First-principles data

TaW (space group Fd$\bar{3}$m, no. 227)
functional: r²SCAN
mean atomic volume: 16.7 Å³/atom

Dy$_2$MnPdO$_6$ (space group P2$_1$/c, no. 14)
functional: r²SCANh
mean atomic volume: 11.4 Å³/atom

Gd$_2$Co$_7$B$_3$ (space group P6/mmm, no. 191)
functional: r²SCAN
mean atomic volume: 11.6 Å³/atom

HfCrSi (space group Pnma)
functional: PBEsol
mean atomic volume: 14.7 Å³/atom

Tl$_3$NbSe$_4$ (space group I$\bar{4}$3m, no. 217)
functional: r²SCAN+rVV10
mean atomic volume: 30.3 Å³/atom

Cu2Sb-type MnAlGe
functional: r²SCAN
mean atomic volume: 14.8 Å³/atom
experiment: volume 15.15 Å³/atom (diffraction)

Zn$_3$BeS$_4$ (space group R3m, no. 160)
functional: r²SCAN+rVV10
mean atomic volume: 18.1 Å³/atom

BaLaAlO$_4$ (space group P2$_1$2$_1$2$_1$, no. 19)
functional: r²SCAN
mean atomic volume: 14.9 Å³/atom